DFT (LDA) predicts that PuIn<sub>3</sub> (Pm-3m) has an average volume per atom of 23.0 Å³ per atom. DFT-PBEsol predicts that beta-SnS (Cmcm) (under biaxial strain of -2% in the (010) plane) has an average volume per atom of 22.4 Å³ per atom. When unstrained SnS (Pnma) is measured, the volume is 24.54 Å³/atom (diffraction).